1T-SnSe₂ [No. 164], -1.5% (0001) biaxial strain / rev-vdW-DF2 (remark: without LO-TO splitting) / top optical phonon: 237 cm-1
CdHgSTe [No. 25] / PET-OMAD-S (machine-learned potential) / bulk modulus: 48 GPa
LiGaS₂ [No. 4] / DFT (PBEsol) / density: 2.878 g/cm³ / mean distance to the nearest neighbour: 2.282 Å / lattice constant a: 6.542 Å / lattice constant b: 6.192 Å / lattice constant c: 8.020 Å / β of the conventional cell: 90.05 °; vs experimental value: LiGaS2 (Pna21): density 2.94 g/cm³ (calculated X-ray density)
AlBN2 [P-6m2] / rev-vdW-DF2 (remark: doubtful) / hole mass (harmonic mean over directions): 1.921 m_e
Co₂Ni₂GeSi₃ [No. 6], uniaxial [001] strain of -2% / MACE-MPA-0 (machine-learned potential) / energy relative to the unstrained cell: 2.041 meV/atom / uniaxial stress, positive in tension: -2.560 GPa
InN / SevenNet-0 (machine-learned potential) (remark: without LO-TO splitting) / top optical phonon: 532 cm-1; vs experimental value: InN (F-43m): highest zone-centre phonon 457 cm⁻¹ (film, Raman scattering)
ordered Sn₀.₅Si₀.₅O₂ [No. 166], under 8 GPa / r2SCAN+rVV10 / mean electron mass: 0.60 m_e
TaVH [No. 8], -3% (001) biaxial strain / PET-OMat-S (machine-learned potential) / volume: 11.2 Å³/atom
Mg3Y2As4 [P-43m] / MACE-MPA-0 (machine-learned potential) / shear modulus (Hill average): 12.91 GPa / Young's modulus (Hill average): 35.73 GPa / elastic constant C11: 78.06 GPa / elastic constant C12: 38.15 GPa / elastic constant C44: 9.57 GPa / Poisson's ratio (Hill average): 0.384
HfZrVSe₆, sheet / DFT-LDA / net moment: 0.20 μB/atom
Sn₂OF₂ [No. 12], uniaxial [001] strain of -1.5% / rev-vdW-DF2 / longest distance from O to its first shell of neighbours: 2.125 Å / mean transverse strain: 0.615 %
ordered HgTe₀.₅S₀.₅ [No. 8], in the Cd₂TeS lattice / B3LYP / calculated smallest direct gap: 0.581 eV